Simulation summary

rock-salt NaBr [Fm-3m] by HSE06@PBE -> computed band gap 5.31 eV; vs measured: band gap = 7.5 eV (NaCl structure)
BN [F-43m], +1.5% uniaxial strain along [110] by PBEsol -> computed band gap 4.07 eV; vs measured: unstrained BN (cubic (zincblende), F-43m): band gap = 6.0 eV (indirect)
ZnCd2S3 [P3m1] by WC -> computed band gap 1.11 eV
brucite (MgH2O2), +1% biaxial strain parallel to (0001) by r2SCAN+rVV10 -> computed band gap 5.20 eV
InScBiN3 [I4mm], with the lattice vectors of YScInN3 by PBE -> computed band gap 0.00 eV
RbO3I [R3m] by rSCAN -> computed band gap 2.77 eV; vs measured: band gap = 4.0 eV (powder)
PbSr3F8 [Pm-3m] by HSE06@PBE -> computed band gap 6.63 eV
TiAlCN [P3m1] by r²SCAN -> computed band gap 0.17 eV
sphalerite (ZnS), under uniaxial strain of -1.5% in the [111] direction by HSE06@PBE -> computed band gap 3.37 eV; vs measured: unstrained ZnS (sphalerite, F-43m): band gap = 3.6 eV (at Γ)
calcite-type GaBO3 [R-3c] by PBE0@PBE -> computed band gap 6.82 eV
ordered Ti0.5Hf0.5Si0.5Ge0.5 [Cmm2] by rev-vdW-DF2 -> computed band gap 0.00 eV
Mg3Sb2 [P-3m1] by vdW-DF2 -> computed band gap 0.00 eV; vs measured: band gap = 0.82 eV (α, 298 K)
AgCs2SbCl6 double perovskite, +3.6% biaxial strain parallel to (111) by PBEsol -> computed band gap 1.08 eV
K3BrO [Pm-3m] by GW (G0W0@PBE) -> computed band gap 2.05 eV
ZrHfCSi [P4/mmm] by PBE+SOC -> computed band gap 0.00 eV
CuScS2 [P3m1], under uniaxial strain of +1.6% in the [0001] direction by GLLB-SC -> computed band gap 1.99 eV; vs measured: unstrained CuScS2 (P3m1): band gap = 2.05 eV (powder, diffuse reflection spectroscopy)
ordered Ga0.25Al0.75As [P-43m], with the lattice vectors of InAl3As4 by PBEsol -> computed band gap 0.90 eV; vs measured: unstrained Ga0.25Al0.75As (alloy, F-43m): band gap = 2.0 eV (300 K, indirect, Schottky barrier photoresponse)
InGaN2 [R3m], +1% uniaxial strain along [0001] by GW (G0W0@PBE) -> computed band gap 0.76 eV; vs measured: In0.5Ga0.5N (alloy, wurtzite, P63mc): band gap = 1.75 eV (film, 295 K, optical absorption)
LaRbO2 [R-3m], 5 GPa by HSE06@PBE -> computed band gap 4.76 eV
LaOF [R-3m], on the lattice of YOF by PBE -> computed band gap 4.53 eV
ordered Si0.5Ge0.5 [P-3m1], under uniaxial strain of +3.6% in the [0001] direction, other dimensions fixed by PBEsol -> computed band gap 0.00 eV; vs measured: Si0.5Ge0.5 (alloy, amorphous): optical gap = 1.45 eV (film, hydrogenated a-Si,Ge:H, about 50 at.% Ge, glow discharge, Tauc plot)
AlAs by mBJ -> computed band gap 2.18 eV; vs measured: band gap = 2.2 eV (298 K)
GaAs, +2.4% biaxial strain parallel to (001) by GW (G0W0@PBE) -> computed band gap 0.94 eV; vs measured: unstrained GaAs (F-43m): band gap = 1.43 eV (bulk)
ZnBeS2 [P-4m2], under uniaxial strain of +1% in the [100] direction by PBE -> computed band gap 3.16 eV